PET-OMat-S (machine-learned potential) gives BaPd<sub>2</sub>P<sub>2</sub> [#123] a heat of formation of -0.80 eV atom⁻¹.
r2SCAN gives SrAl2SnO6 [R32] a heat of formation of -2.72 eV atom⁻¹.
revTPSS gives Mg<sub>14</sub>ZnSn [#38] (remark: doubtful: it includes the strain energy of another functional's geometry) a heat of formation of -0.02 eV atom⁻¹.
r2SCAN+D3(BJ) predicts that cesium lead fluoride (CsPbF<sub>3</sub>) [#140] (remark: doubtful: it includes the strain energy of another functional's geometry) has a heat of formation of -2.71 eV atom⁻¹.
SevenNet-l3i5 (machine-learned potential) gives cubic perovskite SrNbO<sub>3</sub> [#221] a heat of formation of -2.76 eV atom⁻¹.
PET-OMat-S (machine-learned potential) gives IrAl<sub>2</sub> [#123] a heat of formation of -0.67 eV atom⁻¹.
PBEsol predicts that MgCd<sub>7</sub>S<sub>6</sub>Se<sub>2</sub> [#156] has a heat of formation of -0.70 eV atom⁻¹.
r2SCAN gives CaCo<sub>2</sub>O<sub>4</sub> [#63] a heat of formation of -1.80 eV atom⁻¹.
PBEsol+D3(BJ) gives Cs<sub>2</sub>Tl<sub>2</sub>Br<sub>3</sub>Cl<sub>3</sub> [#42] (remark: doubtful: it includes the strain energy of another functional's geometry) a heat of formation of -1.39 eV atom⁻¹.
WC gives Ba<sub>2</sub>Au<sub>3</sub>Sb<sub>3</sub>O<sub>8</sub> [#155] (remark: doubtful: it includes the strain energy of another functional's geometry) a heat of formation of -1.09 eV atom⁻¹.
PBE predicts that La2VGe6 [C2/m] has a heat of formation of -0.50 eV atom⁻¹.
r2SCAN predicts that Na4LiH5 [I4/mmm] has a heat of formation of -0.29 eV atom⁻¹.
MACE-MPA-0 (machine-learned potential) gives bismuth scandate (BiScO<sub>3</sub>) [#161] a heat of formation of -2.53 eV atom⁻¹.
r2SCAN gives W<sub>2</sub>MoPd<sub>3</sub>Si<sub>3</sub> [#107] a heat of formation of 0.01 eV atom⁻¹.
PBE predicts that Ga<sub>2</sub>Al<sub>4</sub>NAs<sub>5</sub> [#156] (remark: doubtful: it includes the strain energy of another functional's geometry) has a heat of formation of -0.34 eV atom⁻¹.
r2SCAN predicts that titanium orthosilicate (TiSiO<sub>4</sub>) [#65] has a heat of formation of -3.08 eV atom⁻¹.
PET-MAD-S 1.6+D3(BJ) (machine-learned potential) gives bismuth telluroiodide (BiTeI) [#186] a heat of formation of -0.55 eV atom⁻¹. Experiment gives BiTeI (P3m1) a formation enthalpy of -82.58 kJ/mol (298 K, EMF data of Aliev and Babanly 2008).
PBE gives Li<sub>2</sub>TaPO<sub>6</sub> [#146] a heat of formation of -2.29 eV atom⁻¹.
revPBE predicts that Pb2ZrTiO6 [Pmm2] (remark: doubtful: it includes the strain energy of another functional's geometry) has a heat of formation of -2.23 eV atom⁻¹.
PET-MAD-S 1.6 (machine-learned potential) predicts that ordered Sr<sub>0.5</sub>Ca<sub>0.5</sub>F<sub>2</sub> [#74] has a heat of formation of -4.26 eV atom⁻¹.
LDA predicts that Au2S3 [Fdd2] (remark: doubtful: it includes the strain energy of another functional's geometry) has a heat of formation of -0.04 eV atom⁻¹.
SevenNet-l3i5 (machine-learned potential) predicts that PbSiCSn [#156] (remark: doubtful: it includes the strain energy of another functional's geometry) has a heat of formation of 0.47 eV atom⁻¹.
MACE-MPA-0+D3(BJ) (machine-learned potential) predicts that SrLaZnTaO<sub>6</sub> [#216] has a heat of formation of -2.96 eV atom⁻¹.
PBEsol gives TiMoN<sub>2</sub> [#164] a heat of formation of -1.25 eV atom⁻¹.